At the DFT (r2SCAN) level, corundum-type Mg₄Ta₂O₉ (space group No. 165) (biaxially strained by -0.75% in the (0001) plane) shows a calculated smallest direct gap of 4.865 eV. At the HSE06+D3(BJ) level, C₆H₄S₄ (space group No. 14) (at p = 4.5 GPa) shows a calculated smallest direct gap of 1.674 eV and a hole mass (harmonic mean over directions) of 1.450 m_e. According to M05, C₆H₁₀Cl₄N₄Pt (space group No. 2) has a calculated smallest direct gap of 5.299 eV. When unstrained Si (Cmcm) is measured, the smallest direct gap is 1.39 eV (powder, optical absorption edge). At the LAK level, open-framework Si (Si24) (+2.25% [010]/[100] shear strain) shows a calculated smallest direct gap of 1.093 eV.